Calculated properties

ZnCdIn₄O₈ [F-43m] by MACE-MPA-0 (machine-learned potential) -> volume 14 Å³ per atom
Zr3GeO8 [Pmm2] by revPBE -> electron effective mass 0.50 electron masses
cubic perovskite NdNiO₃ by SCAN (remark: not the ground state) -> density of states within about 0.4 eV of the Fermi level 1.065 states/eV per atom, largest spin moment on one atom 2.740 μB; vs observed: NdNiO3 (perovskite, Pnma): ordered moment 0.8 μB (for Nd, 0.2 K, small-moment Nd site)
Sn2BiTaO6 [Pmm2] by HSE06@PBE -> calculated smallest direct gap 2.700 eV
Nb₄CoP [P4/mcc] by DFT (PBE) -> magnetic moment 0.0 μB per atom
AgLi₅AlSn [R3m], -0.8% uniaxial strain along [0001] by revPBE+D3(BJ) -> density of states within about 0.2 eV of the Fermi level 0.311 states/eV per atom
Sr₃HfZr₂O₉ [P4/mmm], +2% uniaxial strain along [001], other dimensions held by revTPSS -> hole mass (harmonic mean over directions) 1.306 m_e, energy relative to the unstrained cell 5.188 meV/atom, uniaxial stress, positive in tension 6.175 GPa
cesium hexachloromolybdate(IV) [Fm-3m] by DFT (PBEsol) -> volume 29 Å³ per atom; vs observed: volume 29.58 Å³/atom (293 K, diffraction)
PbCdSe₂ [P3m1], at 2 GPa by LAK -> volume 34 Å³ per atom
Ti₄Ge₃C [P-43m] by DFT (PBEsol) -> formation energy 0.2 eV per atom
RuNiCuAl₃ [Cmcm] by SevenNet-0 (machine-learned potential) (remark: doubtful: it relaxed to a cell whose proportions differ from the given one's by over 8%) -> formation energy -0.5 eV per atom
Sc₄O₃S₃ [P2/m], at 16 GPa by r2SCAN meta-GGA (remark: doubtful: the cell's symmetry or starting geometry may have kept it from a lower structure) -> calculated band gap 0.0 eV
ordered MoSe₁.₅Te₀.₅ [P3m1] by PBE0@PBE -> calculated band gap 1.7 eV; vs observed: MoSe1.5Te0.5 (alloy, P63/mmc): optical gap 1.42 eV (1 layer, photoluminescence peak)
InBi3Te3 [R3m], +3% biaxial strain in the (0001) plane by PBE+D3(BJ) -> lattice constant a 4.440 Å, lattice constant c 40.30 Å, density 8.144 g/cm³, mean distance to the nearest neighbour 3.092 Å, shortest distance from In to its first shell of neighbours 2.969 Å, longest distance from In to its first shell of neighbours 3.289 Å
Zr₂NbV₂Re [C2/m], +3% biaxial strain in the (010) plane by DFT (PBE) -> density of states within about 0.2 eV of the Fermi level 1.153 states/eV per atom, energy relative to the unstrained cell 20.09 meV/atom, mean in-plane stress, positive in tension 5.566 GPa
Sn₃S₅Se [P3m1], +3% uniaxial strain along [0001], other dimensions held by PBE+D3(BJ) -> calculated smallest direct gap 1.210 eV
ordered In₀.₅Ga₀.₅N [P3m1], P3m1 order with 38% unlike pairs by GFN1-xTB (tight binding) -> energy relative to the P3m1 order with 25% unlike pairs -1.896 meV/atom
zinc germanium nitride [Pna2₁], on the lattice of ZnSiN2 by DFT (PBE) -> hole mass (harmonic mean over directions) 0.555 m_e
CrZrCN [R3m] by r2SCAN+rVV10 (remark: not the ground state) -> formation energy -1.0 eV per atom
HfZrTi₂Si₂Ge₂ [Pm] by DFT (PBE) -> density of states within about 0.4 eV of the Fermi level 0.386 states/eV per atom
TaAl [P-6m2] by PET-OMAD-S (machine-learned potential) -> energy relative to the C2/m structure -40.18 meV/atom
SnO [Cmce] by rev-vdW-DF2 -> volume 18 Å³ per atom; vs observed: SnO (P4/nmm): volume 17.46 Å³/atom (diffraction)
ordered Sn₀.₅Ge₀.₂₅Si₀.₂₅ [P2₁/m] by MACE-MPA-0 (machine-learned potential) -> formation energy 0.1 eV per atom
ordered Mg₀.₅Cd₀.₅S [P3m1], +4.5% uniaxial strain along [11-20], other dimensions held by PET-OMat-S (machine-learned potential) -> energy relative to the unstrained cell 11.95 meV/atom, uniaxial stress, positive in tension 3.356 GPa
Nb₄CrN₅ [C2/m] by PET-OMat-S (machine-learned potential) -> volume 11 Å³ per atom
In5Al2P2As5 [R3m], -1% uniaxial strain along [0001] by DFT (PBEsol) (remark: doubtful: the gap is so narrow that the bands may be inverted) -> electron effective mass 0.03 electron masses
TiSiO4 [P63mc], +1% biaxial strain in the (0001) plane by DFT (PBE) -> energy relative to the unstrained cell 1.881 meV/atom, mean in-plane stress, positive in tension 1.444 GPa
MgCdGe2P4 [I-4], +1.2% biaxial strain in the (001) plane by PET-OMat-S (machine-learned potential) -> volume 23 Å³ per atom
La₂LuAl₃O₉ [Cmmm], at 3 GPa by r2SCAN meta-GGA -> longest distance from Al to its first shell of neighbours 1.886 Å, change in volume -1.332 %
Ir₂Si [P6₃/mmc], at 10 GPa by MACE-MPA-0 (machine-learned potential) (remark: without LO-TO splitting) -> highest zone-center phonon 351 cm⁻¹
GaPSe₃ [R-3] by rev-vdW-DF2 -> formation energy -0.2 eV per atom
WMoPt₃Al₇ [P312] by DFT (PBE) -> volume 15 Å³ per atom